First-principles data

According to r²SCAN, rhombohedral Mg$_{8}$O$_{7}$(O$_{2}$) (R$\bar{3}$m, no. 166) has a cell volume per atom of 9.5 Å³ per atom.
According to r²SCAN, La2Cu2Sn (Cmmm) has a cell volume per atom of 24.3 Å³ per atom.
At the r2SCANh level, orthorhombic Mg$_{16}$Zn$_{16}$TeS$_{31}$ (Imm2, no. 44) shows a cell volume per atom of 21.3 Å³ per atom.
At the r²SCAN level, monoclinic ScS$_{2}$ (C2/m, no. 12) shows a cell volume per atom of 19.7 Å³ per atom.
According to r²SCAN, monoclinic CuZr$_{32}$Te$_{31}$ (Cm, no. 8) has a cell volume per atom of 24.6 Å³ per atom.
At the r²SCAN level, hexagonal Zr$_{6}$PdBi$_{2}$ (P$\bar{6}$2m, no. 189) shows a cell volume per atom of 22.8 Å³ per atom.
According to r²SCAN, rhombohedral Ac$_{6}$IrO$_{12}$ (R$\bar{3}$, no. 148) has a cell volume per atom of 17.6 Å³ per atom.
At the r²SCAN level, orthorhombic DyMnOs (Cmcm, no. 63) shows a cell volume per atom of 17.8 Å³ per atom.
At the r2SCAN+rVV10 level, tetragonal MgHgSn$_{2}$P$_{4}$ (I$\bar{4}$, no. 82) shows a cell volume per atom of 24.9 Å³ per atom.
According to r²SCAN, C36 MgNi$_{2}$ has a cell volume per atom of 12.8 Å³ per atom. Experiment gives it a volume of 13.29 Å³/atom (diffraction).
At the r²SCAN level, trigonal iridium(IV) sulfide (IrS$_{2}$) (P$\bar{3}$m1, no. 164) shows a cell volume per atom of 17.6 Å³ per atom. As measured, IrS2 (Pnma) has a volume of 16.54 Å³/atom (diffraction).
At the HSE06+D3 level, CuGa2AsTe2 (I-4m2) shows a cell volume per atom of 24.8 Å³ per atom.